First-principles data

At the r2SCAN+rVV10 level, CuV2Se6 (C2/m) shows an average volume per atom of 20.3 Å³/atom.
At the PET-OMat-S (machine-learned potential) level, Cs2VCl5Br (I4mm, #107) shows an incompressibility of 8 GPa.
At the MACE-MPA-0 (machine-learned potential) level, Mg2HgO3 (P2/m, #10) shows an incompressibility of 127 GPa.
According to HSE06+D3, carbon diselenide (P42/mnm, #136) (remark: doubtful) has a hole effective mass (harmonic mean over directions) of 0.936 m₀.
At the PBE+U level, Eu3GaSn2Sb (Cmce, #64) shows a magnetic moment of 3.12 μB/atom.
According to r2SCAN+D3(BJ), WTiS4 (Cm, #8) has a formation energy of -1.13 eV/atom.
According to DFT-LDA, Cu6MgGe (Cmmm, #65) (Cmmm configuration) has a DOS within ~0.4 eV of E_F of 0.255 states/eV per atom.
According to r2SCAN meta-GGA, Ba2CuAgSb2 (P-6m2) (-2% uniaxial strain along [11-20]) has a unit cell dimension c of 9.488 Å, a D_calc of 6.282 g/cc, a ⟨d_NN⟩ of 2.997 Å, a shortest Ag–neighbor distance in the first coordination shell of 2.714 Å, a longest Ag–X distance (X = first-shell neighbor) of 2.731 Å and a strain averaged over the two transverse directions of 0.557 %.
According to DFT-LDA, defect chalcopyrite manganese selenogallate (+0.5% strain applied along the [001] axis) has a max. atomic spin moment m_s of 4.241 Bohr magnetons. Experimentally, unstrained MnGa2Se4 (I-4) has an ordered moment of 4.8 μB (for Mn, neutron powder diffraction at 4.2 and 3 K).
At the vdW-DF2 level, disilicon hexabromide (R-3, #148) (with the lattice vectors of SiI3) shows a calculated energy gap of 3.40 eV.
At the r2SCAN+rVV10 level, Sc2GeO5 (C2/c, #15) (-2% strain applied along the [010] axis) (remark: doubtful) shows a hole effective mass (harmonic mean over directions) of 2.924 m₀.
According to vdW-DF2, Sc2Hg3Sb4 (P-43m, #215) (+1.2% strain applied along the [110] axis) has a hole effective mass (harmonic mean over directions) of 0.138 m₀.
According to LAK, Pb4GeSi7 (P3m1) (remark: doubtful: the cell's symmetry or starting geometry may have kept it from a lower structure) has a DOS within ~0.4 eV of E_F of 0.385 states/eV per atom.
According to r2SCAN meta-GGA, HfNb2WC3 (R3m, #160) (P = 6 GPa) has an average volume per atom of 12.2 Å³/atom.
According to rVV10, C13H10N4S5 (C2, #5) (remark: without LO-TO splitting) has a highest Γ-point phonon frequency of 3295 1/cm.
At the DFT (PBEsol) level, zircon-type LuVO4 (I41/amd) (-1.5% biaxial strain in the (001) plane) shows an energy difference ΔE with respect to the unstrained lattice of 5.386 meV/atom and a mean in-plane normal stress in the tension-positive convention of -4.383 GPa.
At the r2SCAN meta-GGA level, Gd3Se2F4 (I4/mmm, #139) shows a formation energy of -3.36 eV/atom.
According to M11-L, ordered Si0.5Ge0.5 (P3m1, #156) has a hole effective mass (harmonic mean over directions) of 0.177 m₀.
At the r2SCAN+rVV10 level, C2Cl4N3P (Cmcm, #63) (P = 0.5 GPa) shows a m_e* of 3.62 m₀.
According to rev-vdW-DF2, TeAsI (P3m1, #156) has an elastic stiffness coefficient c13 of 12.93 GPa, an elastic stiffness coefficient c33 of 30.27 GPa, an elastic stiffness coefficient c44 of 12.69 GPa and a Poisson's ratio from the Hill-averaged bulk and shear moduli of 0.242.
At the DFT-LDA level, Au3Ni5 (I-4m2, #119) shows a magnetic moment of 0.27 μB/atom.
According to rVV10, C7H3AtN4 (P21, #4) (P = 1.5 GPa) has a calculated min. direct gap of 1.886 eV.
According to PBEsol+SOC, Mn3Pt (Pm-3n, #223) has a magnetic moment of 2.47 μB/atom.
At the r2SCAN meta-GGA level, TaNb2Mo2W6 (Cm) (-2% biaxial strain in the (100) plane) shows an average volume per atom of 16.0 Å³/atom.